| compound | space group | system | measured | method | remark | result |
|---|---|---|---|---|---|---|
| In4P2AsSb | P-4m2 | at 2 gigapascals | - | MACE-MPA-0 (machine-learned potential) | - | lowest optical phonon at the zone centre (negative if imaginary) 44.39 cm⁻¹ |
| Sn3Ge2SiN8 | C2/m | +1% [001] uniaxial strain | - | PET-OMat-S (machine-learned potential) | - | volume 11.6 Å³/atom |
| InGaO3 | R3c | on the lattice of BiGaO3 | - | MACE-MPA-0 (machine-learned potential) | - | elastic constant C44 19.62 GPa; Poisson's ratio (Hill average) 0.313; longitudinal speed of sound in a polycrystal 4.367 km/s; transverse speed of sound in a polycrystal 2.277 km/s; elastic Debye temperature 325.6 K |
| Mg5Hg | P2/m | - | - | DFT (PBE) | - | lowest optical phonon at the zone centre (negative if imaginary) 31.91 cm⁻¹ |
| PbSi3C2Ge2 | P3m1 | - | - | rVV10 | - | formation energy 0.23 eV/atom |
| KNaBr3 | R-3c | - | - | DFT (PBE) | - | calculated band gap 0.00 eV |
| AuCuSn2 | Pnnm | +2% [010] uniaxial strain | - | RPBE | - | density of states within about 0.2 eV of the Fermi level 0.325 states/eV per atom |
| Co2Ag3Al | P2/m | - | - | DFT (PBE) | - | net magnetic moment 0.33 μB/atom |
| Ge2As2Te5 | P-3m1 | +1% [11-20] uniaxial strain | - | rev-vdW-DF2 | - | energy relative to the unstrained cell 0.579 meV/atom; uniaxial stress, positive in tension 0.708 GPa |
| Fe6Co2PtNi3 | Pm | - | - | DFT (PBE) | - | density of states within about 0.4 eV of the Fermi level 0.947 states/eV per atom; spin polarisation near the Fermi level -47.15 %; largest spin moment on one atom 2.706 μB |
| Nb4TaN5 | P-6m2 | - | - | PET-OMAD-S (machine-learned potential) | - | volume 10.7 Å³/atom |
| NbHf3O8 | P2/m | +3% axial strain along [010] at fixed cross-section | - | MACE-MPA-0 (machine-learned potential) | - | energy relative to the unstrained cell 13.40 meV/atom; uniaxial stress, positive in tension 11.04 GPa |
| InGa7Se4S4 | Cm | +2% uniaxial strain along [010] | - | PBE+D3(BJ) | - | lattice constant a 32.22 Å; lattice constant b 3.781 Å; lattice constant c 6.397 Å; density 4.551 g/cm³; mean distance to the nearest neighbour 2.411 Å; shortest distance from Se to its first shell of neighbours 2.443 Å |
| GaAlAs2 | P-4m2 | - | - | DFT (PBEsol) | - | density 4.484 g/cm³; mean distance to the nearest neighbour 2.456 Å; lattice constant a 4.016 Å; lattice constant c 11.32 Å; mean distance from the As site to its 4 nearest neighbours 2.457 Å |
| Co3Cu3Sb2 | P4mm | - | - | DFT (PBEsol) | doubtful | density of states within about 0.2 eV of the Fermi level 0.816 states/eV per atom; spin polarisation near the Fermi level -22.95 % |
| AlBAsSb | R3m | (0001)-plane biaxial strain: -0.75% | - | DFT (r2SCAN) | - | density of states within about 0.2 eV of the Fermi level 0.155 states/eV per atom; mean Fermi velocity 4.029 10⁵ m/s; energy relative to the unstrained cell 0.864 meV/atom; mean in-plane stress, positive in tension -0.818 GPa |
| SnSi3 | P3m1 | +3.6% uniaxial strain along [1-100] | - | DFT (LDA) | - | energy relative to the unstrained cell 11.79 meV/atom; uniaxial stress, positive in tension 4.640 GPa |
| sphalerite ZnSe | - | (001)-plane biaxial strain: -1.5% | unstrained ZnSe (zincblende, F-43m): band gap = 2.82 eV (0 K) | GW (G₀W₀@PBE) | - | calculated band gap 2.40 eV |
| marcasite-type RuP2 | Pnnm | - | - | DFT (r2SCAN) | - | longest distance from Ru to its first shell of neighbours 2.372 Å |
| CuAu-ordered Ga2PAs | - | - | - | DFT (PBEsol) | - | volume 21.4 Å³/atom |
| beta-NaS | - | +0.5% [0001] uniaxial strain | unstrained NaS (R-3m): volume = 26.23 Å³/atom (diffraction) | DFT (PBE) | - | volume 22.7 Å³/atom |
| GaBP2 | P3m1 | +1% [0001] uniaxial strain | - | DFT (PBE) | - | mean transverse strain -0.133 % |
| Nb2O5 | Pmmn | +2.25% biaxial strain in the (010) plane | unstrained Nb2O5 (phase not stated): density = 4.47 g/cm³ | DFT (r2SCAN) | - | lattice constant a 3.907 Å; lattice constant b 12.70 Å; lattice constant c 4.058 Å; density 4.383 g/cm³; mean distance to the nearest neighbour 1.859 Å; shortest distance from O to its first shell of neighbours 1.766 Å |
| La4FeRu3Si4 | I-42m | - | - | DFT (PBEsol) | - | density 6.964 g/cm³; mean distance to the nearest neighbour 2.594 Å; lattice constant a 5.898 Å; lattice constant c 14.08 Å; mean distance from the Ru site to its 4 nearest neighbours 2.406 Å |